Simulation summary

Compound, Space group, System, Method, Remark, Computed bandgap [eV], experimental value
Cd2RbBO3Br2, R32, -, PBEsol0, -, 4.78, -
NbTiLa2Ge2, P-4m2, +1% biaxial strain in the (001) plane, DFT-HSE06, -, 0.00, -
YCu6Sb, P4/mmm, -, HISS, -, 0.00, -
WHfAg2O6, R-3, -, DFT-r2SCAN, -, 1.95, -
Sc3Ru2Cd, P4/mmm, -, DFT-r2SCAN, -, 0.00, -
Rh2O3(II)-type In2O3, -, -1.5% uniaxial strain along [010], DFT-PBEsol, -, 0.93, "unstrained In2O3 (bixbyite, Ia-3): band gap = 2.9 eV (direct)"
GaIn3ScN5, R3m, -, MN15-L, -, 0.50, -
AlSc2Y2N5, R3m, -2% uniaxial strain along [1-100], revTPSS, doubtful: the gap is so narrow that the bands may be crossed or inverted, 0.09, -
AlGa2As3, P3m1, -, HSE12s, -, 1.79, -
Ga7Sb5As2, R3m, -, DFT-HSE06, -, 0.18, -
AgSbS, C2/m, at 4.5 GPa, DFT-PBEsol, -, 0.00, -
Li2Sr2PAs, P-6m2, -, DFT (LDA), -, 1.10, -
Al5InAs4Sb2, P3m1, -, DFT (LDA), -, 0.00, -
K2Sb2STe2Se, P1, -, TPSSh, -, 1.68, -
VYS4, I41/a, -, DFT-HSE06, -, 1.34, -
NiLaGe, P-6m2, -, DFT-HSE06, -, 0.00, -
MgSnO3, P21/m, -, GW (G0W0 from r2SCAN), -, 3.94, "MgSnO3 (phase not stated): optical gap = 3.38 eV (film, direct allowed, spray-deposited from 1:1 Mg:Sn solution, annealed at 500 C, Tauc plot)"
PtSeTe, P-3m1, -1.5% uniaxial strain along [1-100], BEEF-vdW, -, 0.00, -
TiPtZn, P-3m1, -, DFT-HSE06, -, 0.00, -
Pt2TiS2Se4, P3m1, at 1 GPa, DFT (LDA), -, 0.00, -
Cd2Si2P3Bi, C2, -, evGW0@r2SCAN, -, 1.10, -
TaPO5, P4/nmm, on the lattice of TaSbO5, DFT-PBEsol, -, 2.73, -
Pt2SnS4Se2, P3m1, -1.5% uniaxial strain along [1-100], DD-PBE0, -, 0.84, -
BaGeAs, P-6m2, -, MS2, -, 0.00, -
AgBO2, C2/m, -, DD-PBE0, -, 4.37, -
PtSnHfSe6, R3, +2.4% biaxial strain in the (0001) plane, vdW-DF3-opt2, doubtful: the gap is so narrow that the bands may be crossed or inverted, 0.09, -
PdWNbZr, Immm, "+2% uniaxial strain along [010], other dimensions held", HSEsol, -, 0.00, -
smithsonite (ZnCO3), -, at 6 GPa, DFT (LDA), -, 3.67, -
CoTiGe, P-62m, +3.6% biaxial strain in the (0001) plane, WC, -, 0.00, -
tetragonal YNbO4, I41/a, -, DFT-r2SCAN, -, 4.33, "YNbO4 (monoclinic fergusonite, C2/c): band gap = 4.55 eV (powder, UV-vis diffuse reflectance)"
AlP, P42/mnm, "+3% biaxial strain in the (100) plane, other dimensions held", RS-DDH, -, 2.46, unstrained AlP (F-43m): band gap = 2.45 eV (300 K)
CuPt5, Cmmm, -, DFT-r2SCAN, -, 0.00, -